Calculated properties

vdW-DF-cx predicts that CaLaBiZrO6 (space group R3) (remark: doubtful: it includes the strain energy of another functional's geometry) has a formation energy from the elements of -3.01 eV/atom.
r2SCAN+D3(BJ) predicts that monoclinic VB2F8 (space group No. 12) has a net spin moment of 0.27 μB/atom.
DFT-r2SCAN gives rhombohedral CsBrF6 (space group No. 166) (ε_[0001] = -1.5%, uniaxial) (remark: doubtful) an effective mass of electrons of 1.98 m_0.
DFT-r2SCAN gives monoclinic Mg4HgS2Te3 (space group No. 8) a calculated minimum direct band gap of 1.692 eV.
DFT-r2SCAN predicts that hexagonal Zr3Ti3CoSeS (space group No. 174) has a bulk modulus B0 of 144 GPa.
DFT-r2SCAN predicts that monoclinic FeSbSe (space group No. 14) (+1.2% equibiaxial strain in (001)) has a first-shell Fe bond distance (max.) of 2.811 Å and an ε⊥ (normal to the (001) plane) of -0.469 %.
TASK predicts that Mg2SnS2Te (space group P3m1) has an effective mass of electrons of 0.47 m_0.
DFT-r2SCAN gives orthorhombic Hf2V2SiGe (space group No. 65) a mass density of 9.606 g/cm^3, a ⟨dNN⟩ of 2.610 Å, a lattice parameter a of 5.209 Å, a lattice parameter b of 14.27 Å and a cell length c of 5.206 Å.
DFT-PBEsol gives orthorhombic La2Ag3Al (space group No. 69) a frequency of the lowest Γ-point optical mode (negative values denote imaginary frequencies) of -53.44 cm-1.
SCAN predicts that monoclinic LiSeAsS (space group No. 8) (-0.5% equibiaxial strain in (100)) has a cell volume per atom of 20.3 Å^3/atom.
r2SCAN+rVV10 gives tetragonal BaCaMnO4 (space group No. 107) (ε_[001] = +1.5%, uniaxial) a largest on-site spin moment of 2.545 μ_B.
HSE12s predicts that RbAmO2F2 (space group R-3m) (remark: doubtful: the run may have ended in a false, metastable or unconverged electronic or spin state) has a largest on-site spin moment of 3.616 μ_B.
DFT (LDA) gives cubic CaPbY4O8 (space group No. 216) a calculated minimum direct band gap of 3.097 eV.
DFT-HSE06 gives SrC4O4 (space group I41/amd) (on the lattice of CaC4O4) a calculated minimum direct band gap of 5.465 eV.
DFT-PBEsol predicts that tetragonal TaAg6Sb (space group No. 123) has a density of states within about 0.2 eV of the Fermi energy of 0.762 states/eV per atom, a modulus of rigidity (Hill average) of 23.61 GPa, a modulus of elasticity (Hill average) of 66.38 GPa, an elastic constant C11 of 150.0 GPa, an elastic constant C12 of 98.05 GPa and an elastic constant C13 of 111.4 GPa.
vdW-DF-C09 predicts that monoclinic CaTa2O6 (space group No. 12) (remark: doubtful) has a hole eff. mass (directional harmonic avg.) of 1.425 m_0.
PET-OMAD-S (machine-learned potential) gives tetragonal MoZn (space group No. 139) a cell volume per atom of 14.6 Å^3/atom.
DFT-r2SCAN predicts that rhombohedral KB2SbO6 (space group No. 148) has a calculated electronic band gap of 4.28 eV.
PET-OMat-S (machine-learned potential) predicts that tetragonal AgAlSe2 (space group No. 115) has a cell volume per atom of 25.2 Å^3/atom. In experiments on AgAlSe2 (I-42d), the volume is 23.83 Å³/atom (diffraction).
DFT-HSE06 gives orthorhombic BaAuGa2 (space group No. 63) a cell volume per atom of 25.1 Å^3/atom.
DFT-PBEsol predicts that elpasolite Rb2NaNiF6 has a cell volume per atom of 14.5 Å^3/atom.
HSE06+D3(BJ) predicts that trigonal Ti4ZrSe10 (space group No. 164) (remark: doubtful) has a calculated electronic band gap of 0.25 eV.
DFT-PBEsol gives V5OsSi2 (space group P-4m2) a bulk modulus B0 of 241 GPa.
PBEsol+DMFT predicts that rhombohedral CdRhBr6 (space group No. 148) has a highest long-lived on-site d-electron moment in the paramagnetic (PM) phase of 0.191 μ_B, a largest instantaneous d-shell magnetic moment of 1.254 μ_B and a QP mass enhancement of 1.070.